Calculated properties

Pb₂LuNbO₆ (lead lutetium niobium oxide) (R3), compare: mixture
functional: PBE against the same mixture
ΔE_PBE vs. competing-phase mixture: 24 meV atom⁻¹

orthorhombic lithium magnesium nitride
functional: r²SCAN
magnetic moment: 0.0 μ_B/atom

Mn2CrF6 (P42/mnm)
functional: r2SCAN+U
theoretical E_gap: 1.5 eV

LuAuO₂ (lutetium gold oxide) (P6₃/mmc)
functional: GGA-PBE
cell volume per atom: 16 Å^3/atom

intermetallic GdPt₃ (Pm3̄m)
functional: GGA-PBE
cell volume per atom: 18 Å^3/atom
experimental value: volume 17.12 Å³/atom (diffraction)

CuPS (Cc)
functional: r2SCAN, on the structure from HSEsol
ε∞ (r2SCAN): 10.81

LaRuI (lanthanum ruthenium iodide) (P3̄m1)
functional: r2SCAN+rVV10
site magnetic moment (max.): 0.49 μB
Js: 0.06 T
absolute value of the spin polarization at EF: 33 %
E(lowest non-FM order) − E(FM): 0.0 meV per magnetic atom

silver bismuth telluride (P2₁/m)
functional: r2SCAN+rVV10
theoretical E_gap: 0.6 eV
experimental value: AgBiTe2 (rocksalt (B1), Fm-3m): band gap 0.3 eV